compound & space group & case & theory & remark & result & expt. \\
\hline
Sc₂C & P3̄m1 & under biaxial strain of +1% in the (0001) plane, other dimensions fixed & WC & - & density of states within about 0.2 eV of the Fermi level 0.953 states/eV per atom; mean Fermi velocity 2.089 10⁵ m/s; energy relative to the unstrained cell 2.790 meV/atom; mean in-plane stress, positive in tension 2.424 GPa & - \\
BeAg2I3Br & Cm & - & PBE0 & - & calculated smallest direct gap 4.329 eV & - \\
Hf₃ZrPd₆Ag₂ & I4mm & - & SevenNet-0 (machine-learned potential) & - & energy of formation -0.6 eV/atom & - \\
B2 PdCu & Pm-3m & -1.5% biaxial strain in the (111) plane & TM & - & volume 13 Å³/atom & unstrained PdCu (Pm-3m): volume = 13.34 Å³/atom (diffraction) \\
Hf₄PtRh & P4/mmm & - & optB88-vdW & doubtful: it includes the strain energy of another functional's geometry & energy of formation -0.7 eV/atom & - \\
SrZn₂Cl₆ & C2/m & - & SevenNet-0+D3(BJ) (machine-learned potential) & - & highest zone-centre vibration of the computed cell 335.2 cm⁻¹ & - \\
SrAg2Te2 & P-3m1 & - & SCAN & - & energy of formation -0.8 eV/atom & - \\
InAl₂BN₄ & P4̄2m & under 10 GPa & LDA & - & calculated band gap 2.3 eV & - \\
Sc3In2GaN6 & P3m1 & +3.38% shear strain between [1-100] and [0001] & LC-ωPBE & - & calculated band gap 7.3 eV & - \\
In₂Ga₂TiN₅ & R3m & at the lattice parameters of In₂Ga₂AlN₅ & PBEsol+DMFT & - & largest lasting moment of a d shell in the paramagnet 0.227 μB; largest instantaneous moment of a d shell 1.374 μB; mass enhancement of the quasiparticles 1.210 & - \\
NbRhCu₄ & F4̄3m & under 6 GPa & r²SCAN+rVV10 & - & volume 12 Å³/atom & - \\
BaAlGaPo4 & I222 & - & HSE & - & lattice constant a 6.893 Å; lattice constant b 8.774 Å; lattice constant c 8.836 Å; density 6.649 g/cm³; mean distance to the nearest neighbour 2.869 Å & - \\
In3Al2P5 & I-4m2 & - & GGA-PBEsol & - & bulk modulus 75 GPa & - \\
BeSe2 & Pa-3 & - & N12 & doubtful & static permittivity 23 & - \\
ZrNiAgAl & P3̄m1 & - & r²SCAN & - & phonon-limited resistivity at 300 K 36 μΩ cm & - \\
ScNi & Pm-3m & - & PBEsol+DMFT & - & largest lasting moment of a d shell in the paramagnet 0.000 μB; largest instantaneous moment of a d shell 0.714 μB; mass enhancement of the quasiparticles 1.013 & - \\
W₂InGaO₈ & Imm2 & - & r²SCAN+rVV10 & - & energy of formation -2.1 eV/atom & - \\
TaZr2Si3C6 & P3m1 & - & MS2 & - & energy of formation 0.1 eV/atom & - \\
In₄PBiSb₂ & R3m & - & PET-MAD-S 1.6 (machine-learned potential) & - & volume 33 Å³/atom & - \\
Hf₂WNi & P4/mmm & at the lattice parameters of Ti₂WNi & SevenNet-l3i5 (machine-learned potential) & without LO-TO splitting & top optical phonon 230 cm-1 & - \\
Cu₅Ga & Cmmm & under biaxial strain of +2% in the (001) plane, other dimensions fixed & PET-OMat-S (machine-learned potential) & - & energy relative to the unstrained cell 7.535 meV/atom; mean in-plane stress, positive in tension 4.867 GPa & - \\
Mg2ZnCdO4 & I-4 & - & HSE & - & density 4.695 g/cm³; mean distance to the nearest neighbour 1.999 Å; lattice constant a 4.695 Å; lattice constant c 9.319 Å; mean distance from Cd to its 4 nearest neighbours 2.179 Å; mean distance from Zn to its 4 nearest neighbours 2.000 Å & - \\
Mg2SnO4 & Cmc21 & at 5 GPa & r²SCAN & - & lowest optical phonon at the zone centre (negative if imaginary) -33.99 cm⁻¹; mean electronic relative permittivity 3.491; long-wavelength refractive index (mean over directions) 1.869 & - \\
NiAs-type IrSn & - & under 1.5 GPa & optB86b-vdW & - & lowest optical phonon at the zone centre (negative if imaginary) 103.2 cm⁻¹ & - \\